DFT results

r2SCAN meta-GGA predicts that orthorhombic LaPdZn [Pnma] (+1% uniaxial strain along [001]) has a lattice constant a of 7.195 Å, a lattice constant b of 4.390 Å, a lattice constant c of 8.195 Å, a density of 7.972 g/cm³, a mean distance to the nearest neighbour of 2.788 Å and a shortest distance from Zn to its first shell of neighbours of 2.694 Å. DFT (PBEsol) predicts that VPt3 [Pm-3m] (at 3 GPa) has a lattice constant a of 3.855 Å, a density of 18.45 g/cm³, a mean distance to the nearest neighbour of 2.726 Å, a shortest distance from V to its first shell of neighbours of 2.726 Å, a longest distance from V to its first shell of neighbours of 2.726 Å and a change in volume of -1.056 %. Measurements on VPt3 (Pm-3m) at ambient pressure find a = 3.879 Å (diffraction). r2SCAN meta-GGA predicts that orthorhombic Sc2Ga3 [Immm] has a lattice constant a of 3.893 Å, a lattice constant b of 5.706 Å, a lattice constant c of 8.423 Å, a density of 5.309 g/cm³, a mean distance to the nearest neighbour of 2.653 Å and a shortest distance from Ga to its first shell of neighbours of 2.463 Å. r²SCAN+rVV10 gives cubic CSe2 (carbon diselenide) [Pa-3] a lattice constant a of 7.062 Å, a density of 3.205 g/cm³ and a mean distance to the nearest neighbour of 1.692 Å. r2SCAN meta-GGA gives perovskite LaNiO3 [R-3c] (+2.4% uniaxial strain along [1-100]) a lattice constant a of 5.506 Å, a lattice constant c of 13.05 Å, a density of 7.283 g/cm³, a mean distance to the nearest neighbour of 2.036 Å, a shortest distance from Ni to its first shell of neighbours of 1.916 Å and a longest distance from Ni to its first shell of neighbours of 1.954 Å. As measured, unstrained LaNiO3 (pseudocubic perovskite, R-3c) has a = 3.84 Å. As measured, unstrained LaNiO3 (rhombohedral, R-3c) has a density of 7.219 g/cm³. HSE06+D3 predicts that tetragonal La2Bi2O4I3Br [I4mm] has a lattice constant a of 5.709 Å, a lattice constant c of 18.59 Å, a density of 6.692 g/cm³ and a mean distance to the nearest neighbour of 2.690 Å. r2SCAN meta-GGA gives X2-scandium oxyorthosilicate (+0.75% biaxial strain in the (001) plane) a lattice constant a of 13.81 Å, a lattice constant b of 6.487 Å, a lattice constant c of 9.921 Å, a density of 3.467 g/cm³, a mean distance to the nearest neighbour of 1.775 Å and a shortest distance from O to its first shell of neighbours of 1.622 Å. Experimentally, unstrained Sc2SiO5 (monoclinic C2/c) has a density of 3.52 g/cm³ (single crystal). HSE06+D3 predicts that rhombohedral HfOBr2 [R3m] (at 0.5 GPa) has a lattice constant a of 3.575 Å, a lattice constant c of 22.01 Å, a density of 7.245 g/cm³, a mean distance to the nearest neighbour of 2.476 Å and a mean distance from the Br site to its 6 nearest neighbours of 2.889 Å. r2SCAN meta-GGA gives orthorhombic MnPd3Ag4 [Immm] (spins ferromagnetic) a lattice constant a of 3.920 Å, a lattice constant b of 4.089 Å, a lattice constant c of 16.05 Å, a density of 10.40 g/cm³ and a mean distance to the nearest neighbour of 2.781 Å. r²SCAN+D3(BJ) predicts that triclinic Pb4H6Cl10Si4 [P-1] has a lattice constant a of 6.800 Å, a lattice constant b of 9.557 Å, a lattice constant c of 9.793 Å, a density of 3.511 g/cm³, a mean distance to the nearest neighbour of 1.935 Å and a shortest distance from Pb to its first shell of neighbours of 1.764 Å. r2SCAN meta-GGA gives tetragonal Hf3Fe2Ni [P4/mmm] a lattice constant a of 3.114 Å, a lattice constant c of 9.542 Å, a density of 12.67 g/cm³ and a mean distance to the nearest neighbour of 2.710 Å. HSE06 hybrid DFT predicts that SrSnO3 [Imma] (-2% biaxial strain in the (100) plane) has a lattice constant a of 5.798 Å, a lattice constant b of 7.890 Å, a lattice constant c of 5.641 Å, a density of 6.546 g/cm³, a mean distance to the nearest neighbour of 2.116 Å and a shortest distance from O to its first shell of neighbours of 2.017 Å. In the lab, unstrained SrSnO3 (orthorhombic, Pnma) shows a density of 6.56 g/cm³ (powder, X-ray density). rev-vdW-DF2 gives monoclinic Mn2CrTe6 [C2/m] a lattice constant a of 13.69 Å, a lattice constant b of 3.826 Å, a lattice constant c of 8.916 Å, a density of 6.771 g/cm³, a mean distance to the nearest neighbour of 2.674 Å and a β of the conventional cell of 103.0 °. HSE06 hybrid DFT gives TlCu2InCl6 [R-3] (-0.75% uniaxial strain along [11-20]) a lattice constant a of 6.738 Å, a lattice constant c of 21.87 Å, a density of 3.837 g/cm³, a mean distance to the nearest neighbour of 2.385 Å, a shortest distance from Cl to its first shell of neighbours of 2.255 Å and a longest distance from Cl to its first shell of neighbours of 2.261 Å. r2SCAN meta-GGA gives CdPbSeTe [P4/nmm] (at 2 GPa) a lattice constant a of 4.400 Å, a lattice constant c of 11.75 Å, a density of 7.682 g/cm³, a mean distance to the nearest neighbour of 2.769 Å, a shortest distance from Se to its first shell of neighbours of 2.643 Å and a longest distance from Se to its first shell of neighbours of 3.111 Å. r²SCAN+rVV10 predicts that orthorhombic CdSnSSe [Pmm2] (at 8 GPa) has a lattice constant a of 3.744 Å, a lattice constant b of 4.057 Å, a lattice constant c of 10.98 Å, a density of 6.812 g/cm³, a mean distance to the nearest neighbour of 2.651 Å and a longest distance from S to its first shell of neighbours of 2.761 Å. r2SCAN meta-GGA gives tetragonal Co2HfSi2 [I4/mmm] a lattice constant a of 3.698 Å, a lattice constant c of 9.554 Å, a density of 8.960 g/cm³, a mean distance to the nearest neighbour of 2.347 Å, a shortest distance from Co to its first shell of neighbours of 2.218 Å and a longest distance from Co to its first shell of neighbours of 2.218 Å. r2SCAN meta-GGA gives hexagonal BaMgAu [P-62m] (-1.5% uniaxial strain along [11-20]) a lattice constant a of 8.514 Å, a lattice constant c of 4.380 Å, a density of 6.672 g/cm³, a mean distance to the nearest neighbour of 3.016 Å, a shortest distance from Mg to its first shell of neighbours of 2.774 Å and a longest distance from Mg to its first shell of neighbours of 3.699 Å. r2SCAN meta-GGA gives rhombohedral IrIn6O12 [R-3] (+1% uniaxial strain along [0001]) a lattice constant a of 9.480 Å, a lattice constant c of 9.065 Å, a density of 7.578 g/cm³, a mean distance to the nearest neighbour of 2.029 Å, a shortest distance from In to its first shell of neighbours of 2.076 Å and a longest distance from In to its first shell of neighbours of 2.286 Å. r2SCAN meta-GGA gives trigonal Mo3Co2NiSi3 [P3m1] (+1% uniaxial strain along [1-100]) a lattice constant a of 3.818 Å, a lattice constant c of 10.17 Å, a density of 7.154 g/cm³, a mean distance to the nearest neighbour of 2.340 Å, a shortest distance from Si to its first shell of neighbours of 2.257 Å and a longest distance from Si to its first shell of neighbours of 2.839 Å. r2SCAN meta-GGA predicts that rhombohedral Nb7Ni [R-3m] (-1% uniaxial strain along [11-20]) has a lattice constant a of 9.242 Å, a lattice constant c of 11.15 Å, a density of 8.622 g/cm³, a mean distance to the nearest neighbour of 2.753 Å, a shortest distance from Nb to its first shell of neighbours of 2.697 Å and a longest distance from Nb to its first shell of neighbours of 3.280 Å. HSE06+D3 gives orthorhombic IF5 (iodine pentafluoride) [Cmc21] (at 4 GPa) a lattice constant a of 6.211 Å, a lattice constant b of 6.589 Å, a lattice constant c of 8.174 Å, a density of 4.406 g/cm³, a mean distance to the nearest neighbour of 1.861 Å and a shortest distance from I to its first shell of neighbours of 1.813 Å. When IF5 (C2/c) at ambient pressure is measured, the density is 3.678 g/cm³ (273.15 K). r2SCAN meta-GGA predicts that tetragonal Ti5Se4 [I4/m] (at 7.5 GPa) has a lattice constant a of 9.456 Å, a lattice constant c of 3.413 Å, a density of 6.042 g/cm³, a mean distance to the nearest neighbour of 2.553 Å, a shortest distance from Se to its first shell of neighbours of 2.538 Å and a longest distance from Se to its first shell of neighbours of 2.668 Å. HSE06 hybrid DFT predicts that wurtzite-stannite Cu2CdGeS4 [Pmn21] (-0.5% biaxial strain in the (010) plane) has a lattice constant a of 7.698 Å, a lattice constant b of 6.612 Å, a lattice constant c of 6.285 Å, a density of 4.572 g/cm³, a mean distance to the nearest neighbour of 2.286 Å and a shortest distance from S to its first shell of neighbours of 2.226 Å. Measurements on Cu2CdGeS4 (Pmn21) find a = 7.692, b = 6.555, c = 6.299 Å (diffraction, on the paper's own axes). Measurements on unstrained Cu2CdGeS4 (wurtz-stannite, Pmn21) find a density of 4.595 g/cm³ (300 K, X-ray).